First-principles data

| crystal | symmetry | case | expt. | theory | remark | result |
|---|---|---|---|---|---|---|
| As4 S3 | P2_1/m | - | As4 S3 (Pnma): volume 26.28 Å³/atom (diffraction) | r2SCAN+rVV10 | - | average volume per atom 26.6 Å^3/atom |
| B19 MoRh | - | - | - | r²SCAN | - | theoretical density 11.40 g/cm^3; energy relative to competing phases 0 meV/atom; cohesive energy of the solid 5.73 eV/atom; total DOS at the Fermi energy 0.74 per eV per atom |
| Co1 Gd6 Te2 | P-62m | - | - | r²SCAN | - | maximum atomic magnetic moment μ_max 7.45 Bohr magnetons; saturation magnetisation μ_0M_s 2.20 T; abs((N_↑ − N_↓)/(N_↑ + N_↓)) at E_F 4 % |
| As3 Cs5 Si1 | P-62m | - | - | r²SCAN | - | formation energy per atom -0.50 eV/atom |
| KNaCaSiS4 | Cc | - | - | r²SCAN | - | lattice thermal conductivity along the a axis at room temperature from the Boltzmann transport equation with r2SCAN 1.49 W/m·K; lattice contribution to the thermal conductivity along b at room temperature (Boltzmann transport, r2SCAN meta-GGA) 1.50 W/m·K; phonon thermal conductivity along the c axis at room temperature from r2SCAN Boltzmann transport calculations 1.25 W/m·K; Λ at κ_cum/κ_L = 0.5 (r2SCAN phonon BTE, 300 K) 17.0 nm; isotropic average of the lattice thermal conductivity tensor at room temperature without isotopic disorder (phonon Boltzmann equation, r2SCAN meta-GGA) 1.54 W/m·K; 4ph scattering rate Γ_4ph normalised by the total rate for heat-carrying modes at room temperature (BTE with r2SCAN force constants) 9.6 % |
| As2 Be3 Li3 P1 | P4/nmm | temperature: 300 | - | r²SCAN | - | phonon thermal conductivity along the c axis at room temperature from r2SCAN Boltzmann transport calculations 2.13 W/m·K |
| As3 Li5 Mg1 Zn1 | Cm | - | - | r²SCAN | - | theoretical density 3.41 g/cm^3; energy relative to competing phases 11 meV/atom; cohesive energy of the solid 2.74 eV/atom |
| MoZn2 | P63/mmc | (11-20) surface | - | PBEsol | - | γ_surf 1.95 J/m^2 |
| gamma-TeO2 | P212121 | (210) surface | - | r²SCAN | - | γ_surf 0.40 J/m^2 |
| Au3 Bi2 Lu3 Sb2 | I2_13 | temperature: 600, bands: hse06, carriers: holes, doping: 19 | - | phonons at Γ and the response to a field (r2SCAN+rVV10) | - | low-frequency dielectric constant used as input to AMSET 37.2; effective phonon energy for polar optical scattering 12 meV |
| C2 S2 Sc3 | C2/m | - | - | r²SCAN | - | theoretical density 3.48 g/cm^3; energy relative to competing phases 134 meV/atom; cohesive energy of the solid 6.12 eV/atom; total DOS at the Fermi energy 0.39 per eV per atom |
| Ca2AuP | P21/m | temperature: 600, bands: hse06, carriers: electrons, doping: 19 | - | strained cells' levels (r2SCAN, without spin-orbit coupling) | - | deformation potential Ξ of the conduction band 2.2 eV |
| ScMo3C3 | Pm-3m | - | - | r²SCAN | - | magnetization M 0.00 Bohr magnetons per atom |
| Ba1 Bi2 O6 | P-31m | temperature: 300 | - | Boltzmann equation in PET-MAD, on a structure that the potential relaxed and DFT didn't | - | wave-like tunneling fraction of κ_L at room temperature from the Boltzmann transport equation with a machine learning potential 3.87 %; Γ_4ph/Γ_total of heat-carrying modes (300 K, BTE, ML potential) 6.1 %; mean free path above which phonons carry half of the heat at room temperature (Boltzmann transport, machine-learned potential) 24.4 nm; κ_L along a at room temperature (MLIP, BTE) 5.18 W/m·K; κ_ph,b (300 K, MLIP + BTE) 5.18 W/m·K; c-axis κ_lat at room temperature from Boltzmann transport with a machine-learned force field 2.54 W/m·K |
| Au1 S1 | Cccm | - | - | Meep, on r2SCAN with the gap of HSE06 | - | wire-grid polarisation extinction ratio for 193 nm light 37.4 dB; transmission of the wire grid at 193 nm 25 % |
| Au3AsS3 | P-3m1 | - | - | phonons at Γ and the response to a field (r2SCAN+rVV10) | - | low-frequency dielectric constant used as input to AMSET 6.2; effective phonon energy for polar optical scattering 21 meV |
| Bi1 Ga1 O3 | Pmc2_1 | - | - | r²SCAN | - | calculated direct band gap 3.23 eV |
| Mo3 N2 | R-3m | - | - | PBEsol | - | average volume per atom 11.0 Å^3/atom |
| B1 O6 Sb3 | P2_1 | - | - | HSE06 | - | magnetization M 0.00 Bohr magnetons per atom |
| Ag1 In1 Mn2 Se4(110) slab | I-4 | - | - | r2SCAN+rVV10 | may be polar | γ_surf 0.61 J/m^2 |
| Re3 Ti1 W6 | R-3m | - | - | r²SCAN | - | shear modulus 163 GPa; E 418 GPa |
| Be1 Hf1 Si1 | P6_3/mmc | - | - | r2SCAN+rVV10 | - | average volume per atom 13.9 Å^3/atom |
| As6 O26 Sr10 | P-3 | temperature: 300 | - | Boltzmann equation in the hybrid HSE06 | - | orientationally averaged κ_ph at room temperature from the BTE with HSE06 force constants 0.86 W/m·K; κ_L along the lowest-κ direction at room temperature (HSE06, BTE) 0.81 W/m·K; ratio of maximum to minimum directional lattice thermal conductivity at room temperature from the Boltzmann transport equation with HSE06 1.16; average phonon linewidth-to-frequency ratio at room temperature from the Boltzmann transport equation with HSE06 7.30 %; relative weight of the Wigner coherence term in κ_lat at room temperature (BTE with the HSE06 hybrid functional) 55.00 % |
| Hf2Ni | I4/mcm | - | - | r²SCAN | - | shear modulus 24 GPa; E 67 GPa |